First-principles data

formula; space group; system; expt.; method; remark; computed electronic band gap [eV]
orthorhombic Al₃Ga₂P₄As; Imm2, #44; -; -; RS-DDH; -; 2.2
tetragonal potassium titanium tungsten nitride K₂TiWN₄; I4̄, #82; -; -; HSE06; -; 3.0
tetragonal ordered In₀.₂₅Al₀.₇₅Sb; I4̄2m, #121; -2% (100) biaxial strain; -; DD-r2SCANH; -; 1.6
Hg4Br5ClI2; Fmm2; -; -; rVV10; -; 0.6
hexagonal molybdenum telluride MoTe₂; P6̄m2, #187; under biaxial strain of +3% in the (0001) plane, other dimensions fixed; unstrained MoTe2 (P63/mmc): band gap 1.0 eV (indirect, bulk); mBJ; -; 0.8
trigonal cadmium mercury zinc sulfide Cd₅HgZn₂S₈; P3m1, #156; same cell size and shape as Cd₅HgZn₂Se₈; -; HSE06; -; 1.5
orthorhombic potassium beryllium bromide KBeBr₃; Cmc2₁, #36; -; -; GW (G₀W₀@HSE06); -; 7.1
Au3GaAlSb5; R3m; on the lattice of In3GaAlSb5; -; HSE06; -; 0.0
rhombohedral calcium cadmium tungsten oxide Ca₂CdWO₆; R3, #146; -; -; B3LYP; -; 4.9
hexagonal barium platinum phosphide BaPtP; P6̄m2, #187; -; BaPtP (P213): band gap 0 eV (a metal, no gap); HSE06; -; 0.0
monoclinic lithium iridium oxide Li₄IrO₄; C2/m, #12; -; -; PBEsol+SOC; not the ground state; 0.2
orthorhombic HgCd₂S₂Te; Imm2, #44; under biaxial strain of +3% in the (010) plane, other dimensions fixed; -; B1WC; -; 0.8